Computed values

With PBEsol+SOC, we obtain for a film with its surfaces parallel to the (0001) planes of Al<sub>3</sub>Cr (about 9 Å thick) a N(E) within ~0.2 eV of E<sub>F</sub> of 0.537 states/eV per atom, a largest local magnetic moment (spin contribution) of 2.148 μ_B and a maximum absolute local orbital moment of 0.007 μ_B. With DFT (LDA), we obtain for the (1 1 0) facet of AgRuZrSc [#99] (4.5 Å film) a calculated E<sub>gap</sub> of 0.00 eV. Calculations on ZnCaSbH [#166] with DFT-HSE06 yield an atomic volume of 21.2 Å³ per atom. Calculations on the (0 0 1) facet of NiPdY<sub>4</sub> [#15] (7.7 Å film) with DFT-PBEsol yield a specific surface energy of 1.13 J/m^2. With vdW-DF3-opt2, we obtain for Hf<sub>2</sub>S<sub>3</sub>Se [#164] a calculated E<sub>g</sub> (direct) of 0.833 eV. Calculations on the (1 0 1) facet of ZnAg<sub>4</sub>Ca<sub>5</sub> [#123] (10.7 Å film) with DFT-PBEsol yield a N(E) within ~0.2 eV of E<sub>F</sub> of 0.675 states/eV per atom. With DFT-r2SCAN, we obtain for a film with its surfaces parallel to the (100) planes of GaZn<sub>2</sub>CaSi (about 8 Å thick (on the ordered crystal's own axes), with La for the outermost Ca) a workfunction of 3.57 eV. Calculations on magnesium replacing zinc (Mg<sub>Zn</sub>) in zinc-blende ZnS (1 in 16) with DFT-r2SCAN yield a cell parameter a of 5.406 Å, an average distance from the dopant site to its 4 nearest neighbors of 2.421 Å and a relative change in mean atomic volume of 0.958 %. Calculations on TaPd6Al [P4/mmm] with SOGGA11 yield a N(E) within ~0.4 eV of E<sub>F</sub> of 0.214 states/eV per atom. With DFT-PBEsol, we obtain for Mn<sub>3</sub>MoCr<sub>2</sub>Fe<sub>6</sub> [#71] an E<sub>form</sub> of 0.08 eV/atom. Calculations on bromine replacing tellurium (Br<sub>Te</sub>) (6-fold site) in sulphotsumoite (Bi<sub>3</sub>Te<sub>2</sub>S) (1 in 12) with rVV10 yield an energy of substitution of -0.68 eV. Calculations on GaIr<sub>6</sub>Fe<sub>5</sub> [#12] with PET-OMat-S (machine-learned potential) (remark: not the ground state) yield an atomic volume of 12.8 Å³ per atom. With DFT-PBEsol, we obtain for a neutral Ni vacancy in ScNi2P2 [I4/mmm] (25-atom cell, from the pure elements) an E<sub>f</sub> of 0.85 eV. Calculations on a (100) film of Al2BP3 (about 7 Å thick (on the ordered crystal's own axes), with N for the outermost P) with DFT-r2SCAN yield an ionization potential (IP) of 4.91 eV. With DFT-HSE06, we obtain for a neutral tin monovacancy (V<sub>Sn</sub>) in SnNbK<sub>2</sub>O<sub>6</sub> [#225] (40-atom cell) a N(E) within ~0.4 eV of E<sub>F</sub> of 0.220 states/eV per atom. Calculations on the (11-20) facet of BiCdSb [#156] (8.5 Å film) with DFT (LDA) yield a calculated E<sub>gap</sub> of 0.00 eV. With TPSS, we obtain for Ru<sub>6</sub>Hf<sub>2</sub>C [#225] a N(E) within ~0.4 eV of E<sub>F</sub> of 0.981 states/eV per atom. Calculations on Ti<sub>2</sub>ZrHfAs<sub>2</sub> [#63] with DFT-r2SCAN yield a volumetric mass density of 8.166 g/cm³, a mean nearest-neighbour (NN) spacing of 2.703 Å, a cell parameter a of 5.322 Å, a b-axis lattice constant of 14.80 Å, a lattice parameter c of 5.322 Å and a Zr–neighbour distance averaged over the 5 closest atoms of 2.774 Å. Calculations on β-LiSn [I41/amd] with DFT-HSE06 yield a N(E) within ~0.4 eV of E<sub>F</sub> of 0.222 states/eV per atom. With HSE06+SOC, we obtain for neutral tellurium on the bismuth site (Te<sub>Bi</sub>) in a sheet of SiBiTe<sub>3</sub> (30-atom cell) (remark: doubtful) an electron affinity of 4.51 eV. With DFT-r2SCAN, we obtain for As substituting for O (site 1 of 3) in La4Ni3O8 [I4/mmm] (1 in 16) (remark: doubtful: the cells may differ in a second way, such as a distortion that only some of them made, so their differences needn't come from the stated change) a N(E) within ~0.4 eV of E<sub>F</sub> of 0.155 states/eV per atom, a spin polarization ratio near the Fermi energy of -26.30 %, a net spin magnetic moment per cell of 4.402 μ_B and a largest local magnetic moment (spin contribution) of 1.263 μ_B. Calculations on A15 triniobium germanide with SCAN+rVV10 yield a N(E) within ~0.4 eV of E<sub>F</sub> of 1.041 states/eV per atom. Calculations on tantalum replacing titanium (Ta<sub>Ti</sub>) in Cu<sub>3</sub>Ni<sub>4</sub>Ti [#69] (1 in 4) with DFT-r2SCAN yield a N(E) within ~0.4 eV of E<sub>F</sub> of 0.600 states/eV per atom. Calculations on AuK<sub>2</sub>I<sub>3</sub>Br<sub>2</sub> [#2] with DFT-r2SCAN yield an E<sub>form</sub> of -1.11 eV/atom. Calculations on the (11-20) facet of Al<sub>2</sub>SrAs<sub>2</sub> [#194] (4.0 Å film) with DFT-HSE06 yield an ionization potential (IP) of 3.81 eV. With DFT-r2SCAN, we obtain for Al<sub>6</sub>Ni<sub>3</sub>CoRu<sub>2</sub> [#156] a cell parameter a of 4.101 Å and a lattice parameter c of 10.07 Å. With LAK, we obtain for the (100) surface of Ca2MoO5 [C2] (12.9 Å film) an ionization potential (IP) of 5.59 eV. Calculations on Sn substituting for Ga in Mg2Cu3Ga [P63/mmc] (16.7% Sn) with MS0 yield a N(E) within ~0.4 eV of E<sub>F</sub> of 0.253 states/eV per atom. With r2SCAN-L, we obtain for a neutral platinum monovacancy (V<sub>Pt</sub>) (4-fold site) in AlPt<sub>3</sub>Y<sub>2</sub>Si<sub>4</sub> [#115] (30-atom cell) a N(E) within ~0.4 eV of E<sub>F</sub> of 0.306 states/eV per atom. Calculations on a neutral iridium monovacancy (v<sub>Ir</sub>) in IrRu<sub>5</sub>V<sub>2</sub> [#38] (32-atom cell) with DFT-r2SCAN yield an average outward movement of the atoms coordinating the defect site of -0.020 Å and a maximum host-atom displacement of 0.128 Å. With PET-OMat-S (machine-learned potential), we obtain for Zr<sub>2</sub>HfSiC<sub>4</sub> [#156] an atomic volume of 15.0 Å³ per atom. Calculations on CuKTe [#187] with DFT-r2SCAN yield an atomic volume of 28.8 Å³ per atom. In the lab, CuKTe (P63/mmc) shows a volume of 28.57 Å³/atom (diffraction).